Calculated properties

When Fd-3m LaRu2(110) on C2/m SrBi2O4(100) is calculated with r²SCAN+rVV10, the closest atomic contact across the interface is 2.01 angstrom and the interface dipole barrier is 1.52 eV. When Fm-3m Cu(110) on a P6_3mc CdBr2(0001) [4H polytype] substrate, lattice match 2 is calculated with r²SCAN+rVV10 with HSE06 band edges (remark: this method failed a lab check: a barrier's change between two metals on one substrate), the Schottky barrier Φn is 0.0474 eV and the Schottky barrier Φp is 3.84 eV. When Ni2MoTa3B4 (space group Amm2, No. 38) is calculated with DFT (r2SCAN), the ΔHf is -0.62 eV atom⁻¹. When Sr dissolved in Cu at 500 K is calculated with DFT (r2SCAN), the free energy of grain boundary segregation is -1.96 eV, the segregation energy at the most favorable site is -2.33 eV and the ΔV per solute atom is 20.6 Å3. When β-Al0.5Ga1.5O3/β-Al1.5Ga0.5O3 on β-Al0.25Ga1.75O3(010) is calculated with a dielectric-dependent hybrid+SOC (remark: this method failed a lab check: barrier for holes), the VBO (β-Al0.5Ga1.5O3 − β-Al1.5Ga0.5O3) is 0.199 eV. We ran r²SCAN+rVV10 with HSE06 band edges on monolayer WTeS stacked on monolayer WTe2 and found that its CBO (WTeS − WTe2) is -0.713 eV. When the Pnma YF3(101)/P6_3/mmc InSe(0001) heterointerface is calculated with r²SCAN+rVV10 with HSE06 band edges, the VBO (YF3 − InSe) is -4.78 eV and the CBO (YF3 − InSe) is 4.41 eV. We ran r²SCAN+rVV10 on Cmcm Pd3Te2(010) on P-3m1 MgI2(01-11) (remark: this method failed a lab check: work of separation) and found that its ideal work of separation (W_sep) is 0.519 J m⁻². We ran r²SCAN+rVV10 on Fm-3m Pt(110) on F-43m BeTe(110) and found that its closest atomic contact across the interface is 2.31 angstrom and its interface dipole barrier is 0.536 eV. We ran HSE06+SOC on In0.75Ga0.25As0.8125Sb0.1875/In0.1875Al0.8125As0.1875Sb0.8125 on InAs(001) and found that its CBO (In0.1875Al0.8125As0.1875Sb0.8125 − In0.75Ga0.25As0.8125Sb0.1875) is 1.28 eV, its VBO (In0.75Ga0.25As0.8125Sb0.1875 − In0.1875Al0.8125As0.1875Sb0.8125) is -0.0156 eV, its calculated bandgap of In0.75Ga0.25As0.8125Sb0.1875 is 0.164 eV and its calculated bandgap of In0.1875Al0.8125As0.1875Sb0.8125 is 1.42 eV. When the F-43m ZnS(110)/I-42d AgAlS2(101) heterointerface, lattice match 2 is calculated with r²SCAN+rVV10 with HSE06 band edges, the VBO (ZnS − AgAlS2) is 0.179 eV and the CBO (ZnS − AgAlS2) is 0.391 eV. We ran r²SCAN+rVV10 on C2/m Ga2O3(100) on P4_2/mnm ZnF2(101) and found that its ideal work of separation (W_sep) is 0.900 J m⁻², its closest atomic contact across the interface is 1.93 angstrom and its interface dipole barrier is -0.194 eV. When P6_3mc AlN(10-10) on P4_12_12 TeO2(101) is calculated with r²SCAN+rVV10, the ideal work of separation (W_sep) is 2.24 J m⁻², the closest atomic contact across the interface is 1.74 angstrom and the interface dipole barrier is 0.0580 eV. We ran r²SCAN+rVV10 with HSE06 band edges on monolayer MoSSe (Se side down) on Tl(0001) (remark: this method failed a lab check: a barrier's change between two contacts, against spectra) and found that its Schottky barrier Φn is 0.450 eV and its Schottky barrier Φp is 1.50 eV. We ran a dielectric-dependent hybrid+SOC on the NaSbO3/NaNbO3 heterojunction, strained to SrTiO3 (001) and found that its VBO (NaSbO3 − NaNbO3) is -0.585 eV, its calculated bandgap of NaSbO3 is 3.31 eV and its calculated bandgap of NaNbO3 is 3.48 eV. When Tc2ScSiC (space group Cmcm, No. 63) (partner: GaN(10-10)) is calculated with r²SCAN+rVV10 with HSE06's edges, the electron barrier height Φe of the Schottky contact to GaN(10−10), calculated with r2SCAN+rVV10 and HSE06 band-edge positions is 1.89 eV and the r2SCAN+rVV10 p-type SBH with GaN(10−10) using band edges from HSE06 is 1.35 eV. When Pt(111)/monolayer GaTe is calculated with r²SCAN+rVV10, the work per unit area to rigidly separate the interface is 1.28 J m⁻², the monolayer–substrate separation is 2.42 angstrom, the WF of the contact is 5.82 eV and the sheet-induced vacuum level shift is -1.36 eV. When C2/c BiVO4(11-1) on P63mc GaN(10-10) is calculated with r²SCAN+rVV10 with HSE06 band edges, the VBO (BiVO4 − GaN) is -0.523 eV and the CBO (BiVO4 − GaN) is -0.584 eV. When ZnIrY (space group P-62m, No. 189) is calculated with DFT (r2SCAN), the calculated band gap Eg is 0.00 eV. We ran r²SCAN+rVV10 on P6_3/mmc Ru(0001) on R-3m CdCl2(0001), lattice match 2 and found that its closest atomic contact across the interface is 2.51 angstrom and its interface dipole barrier is 0.551 eV. We ran r²SCAN+rVV10 on Fm-3m TiC(100) on Fm-3m PaN(100) and found that its ideal work of separation (W_sep) is 2.34 J m⁻², its closest atomic contact across the interface is 2.42 angstrom and its contact potential difference V_CPD is 1.95 eV. We ran r²SCAN+rVV10 on Cmcm ZrSi(010) on Fm-3m SrO(100) (remark: this method failed a lab check: work of separation) and found that its ideal work of separation (W_sep) is 0.677 J m⁻². When the F-43m GaP(110)/Ia-3 Gd2O3(110) heterointerface is calculated with r²SCAN+rVV10 with HSE06 band edges (remark: 4f levels left out), the VBO (GaP − Gd2O3) is 2.93 eV and the CBO (GaP − Gd2O3) is -0.246 eV. We ran DFT (PBEsol) on ZrTi3Re4 (space group Im-3m) and found that its magnetic moment per atom is 0.00 μB/atom. When the R-3 CaSnO3(0001)/Fm-3m PbTe(111) heterointerface is calculated with r²SCAN+rVV10 with HSE06 band edges, the VBO (CaSnO3 − PbTe) is -2.73 eV and the CBO (CaSnO3 − PbTe) is 1.69 eV. When AlCo5Mn4 (space group P4/mmm, No. 123) is calculated with DFT (r2SCAN), the volume per atom is 11.5 Å³/atom. When the Fm-3m CaF2(111)/P2_12_12_1 BeO2H2(001) heterointerface is calculated with r²SCAN+rVV10 with HSE06 band edges, the VBO (CaF2 − BeO2H2) is -2.13 eV and the CBO (CaF2 − BeO2H2) is -0.245 eV. When MoSi2/ZnS(110) is calculated with DFT (r2SCAN), the energy per unit interface area is 1.88 J m⁻². When P21/m Ta2Se3(10-1) on Fm-3m K2Te(110) is calculated with r²SCAN+rVV10 with HSE06 band edges (remark: this method failed a lab check: a barrier's change between two metals on one substrate), the Schottky barrier Φn is 1.91 eV and the Schottky barrier Φp is 0.874 eV. We ran r²SCAN+rVV10 on I4/mmm WSi2(001) on F-43m ZnS(110) (remark: this method failed a lab check: work of separation) and found that its ideal work of separation (W_sep) is 1.32 J m⁻². We ran r²SCAN+rVV10 on Fm-3m NaF(100) on P-42_1m BaTe3(100) and found that its ideal work of separation (W_sep) is 0.137 J m⁻², its closest atomic contact across the interface is 3.14 angstrom and its interface dipole barrier is -0.314 eV. Measurements on TiNi3 (P63/mmc) find a volume of 11.67 Å³/atom (diffraction). We ran DFT (r2SCAN) on L12 TiNi3 (space group Pm-3m) and found that its volume per atom is 11.4 Å³/atom.